Computed values

We ran DFT-HSE06 on the (110) surface of tetragonal Ba<sub>2</sub>S<sub>3</sub> (space group I4<sub>1</sub>md, #109) (6.5 Å slab) and found that its theoretical smallest direct gap is 2.707 eV. We ran DFT-r2SCAN on S substituting for B (S<sub>B</sub>) in α-molybdenum diboride (1 out of 16) and found that its lattice constant a is 3.049 Å and its change in volume per atom is 15.11 %. We ran DFT-PBE on KRbNiO2 (space group Cmcm) and found that its shear modulus (Hill average) is 12.68 GPa, its Young's modulus (Hill average) is 32.62 GPa, its highest zone-centre vibration of the computed cell is 807.1 cm⁻¹, its largest spin moment on one atom is 1.182 μB, its energy of mixing from Rb2NiO2 and K2NiO2 in the I4/mmm structure is 6.246 meV/atom and its Poisson's ratio (Hill average) is 0.286. When AlCl3 (aluminium chloride) (space group #12) is calculated with rev-vdW-DF2, the hole mass (harmonic mean over directions) is 1.510 m_e. We ran PBEsol+D3(BJ) on orthorhombic Rb<sub>2</sub>SnBr<sub>3</sub>I<sub>3</sub> (space group Fmm2, #42) (remark: doubtful: it includes the strain energy of another functional's geometry) and found that its formation energy is -1.39 eV/atom. We ran PET-MAD-S 1.6 (machine-learned potential) on Ga substituting for Si (Ga<sub>Si</sub>) in triclinic Cs<sub>2</sub>SiSe<sub>4</sub> (space group P-1, #2) (1 out of 4) and found that its substitution energy is 0.49 eV. When S substituting for C (S<sub>C</sub>) (site 2 of 2) in trigonal Ta<sub>3</sub>Nb<sub>3</sub>C<sub>2</sub>N (space group P3, #143) (16.7% S substitution) is calculated with optB88-vdW, the density of states within about 0.4 eV of the Fermi level is 0.357 states/eV per atom. We ran DFT-PBE on rhombohedral GaP (gallium phosphide) (space group R-3m, #166) and found that its lattice constant a is 3.884 Å and its lattice constant c is 19.30 Å. We ran DFT (LDA) on monoclinic Sn<sub>4</sub>S<sub>5</sub>Se<sub>3</sub> (space group Pm, #6) and found that its theoretical widest gap near the Fermi level is 0.662 eV and its theoretical gap between filled and empty levels is 0.662 eV. When SnS1.25Se0.75 (alloy, P-3m1) is measured, the optical gap is 1.71 eV (300 K, piezoreflectance). We ran DFT-PBEsol on a (11-20) film of MoC (about 7 Å thick, with Ge for the outermost C) and found that its work function is 4.73 eV. When the (110) surface of rocksalt lanthanum monoselenide (12.8 Å slab) is calculated with DFT-PBEsol, the mean distance to the nearest neighbour is 2.959 Å, the distance between the film's outermost nuclei is 10.78 Å and the shortest distance between two atoms is 2.875 Å. When monoclinic YLu<sub>3</sub>O<sub>3</sub>S<sub>3</sub> (space group Pm, #6) is calculated with MACE-MPA-0 (machine-learned potential), the transverse speed of sound in a polycrystal is 2.101 km/s and the elastic Debye temperature is 261.8 K. When Li substituting for Ag (Li<sub>Ag</sub>) in L11 PtAg (12.5% Li substitution) is calculated with DFT-r2SCAN, the lattice constant a is 2.787 Å, the lattice constant c is 14.08 Å, the mean distance from the doped site to its 12 nearest neighbours is 2.799 Å and the change in volume per atom is -1.621 %. We ran DFT-r2SCAN on Sn substituting for Mo (Sn<sub>Mo</sub>) (site 1 of 2) in trigonal TaMoN<sub>2</sub> (space group P-3m1, #164) (1 out of 8) and found that its substitution energy is 4.40 eV. We ran r2SCAN+D3(BJ) on a nanosheet of hexagonal In<sub>2</sub>SbI (space group P6<sub>3</sub>mc, #186) (2 layers thick) (remark: doubtful) and found that its ionization energy is 4.23 eV. When the (010) surface of SiO2 (space group Cc) (8.7 Å film) is calculated with DFT-r2SCAN, the mean distance to the nearest neighbour is 1.569 Å, the distance between the film's outermost nuclei is 7.273 Å and the shortest distance between two atoms is 1.527 Å.